First-principles data

Formula  Space group  Case  Method  Remark  Result  measured
Mg2Co3Cu3C2  P-4m2  external pressure of 2.5 GPa  GGA-PBEsol  -  average volume per atom 11 Å³ per atom  -
HfSiN2O  Cm  -  LDA  -  hole eff. mass (directional harmonic avg.) 1.380 m₀  -
MgTiO3  I4/mcm  -  GGA-PBEsol  -  computed electronic band gap 2.2 eV  MgTiO3 (R-3): band gap 3.7 eV (298 K)
beta-Mg2P2O7  -  (001) biaxial strain, ε = -0.8%  PBE+D3(BJ)  -  electron effective mass 0.46 m₀  -
ordered In0.5Ga0.5Sb  Ima2  -  PBEsol+D3  -  heat of formation -0.1 eV/atom  -
Mg5Hg2SeTe6  Imm2  -  r²SCAN  -  heat of formation -0.9 eV/atom  -
ordered W0.375Mo0.625N  P-6m2  -  r²SCAN  -  a-axis lattice constant 2.847 Å; c lattice constant 22.98 Å; D_calc 11.77 g/cc; average nearest-neighbor distance 2.159 Å; shortest bond length from Mo to its first coordination sphere 2.136 Å; longest Mo–X distance (X = first-shell neighbor) 2.217 Å  -
SrSnCO  P3m1  -  MACE-MPA-0 (machine-learned potential)  without LO-TO splitting  highest-frequency Γ mode without LO–TO splitting 462 cm^-1  -
ordered Sn0.5Ge0.5N  Ima2  ε_biax = -2.25% in the (001) plane, all other strains zero  r²SCAN  -  hole eff. mass (directional harmonic avg.) 0.527 m₀; strain energy 13.53 meV atom⁻¹; average in-plane stress (tensile positive) -6.879 GPa  -
K2Se  P63/mmc  external pressure of 0.5 GPa  PET-OMAD-S (machine-learned potential)  without LO-TO splitting  highest-frequency Γ mode without LO–TO splitting 176 cm^-1  -
PdCo  P-3m1  (0001) biaxial strain, ε = -2%  GGA-PBE  not the ground state  highest spin magnetic moment among all atomic sites 1.843 μ_B; strain energy 11.99 meV atom⁻¹; average in-plane stress (tensile positive) -7.430 GPa  unstrained Co0.5Pd0.5 (alloy, Fm-3m): ordered moment 1.97 μB (for Co, magnetic diffuse neutron scattering)
Cd5ZnTe6  R3  -  GGA-PBEsol  -  average volume per atom 33 Å³ per atom  -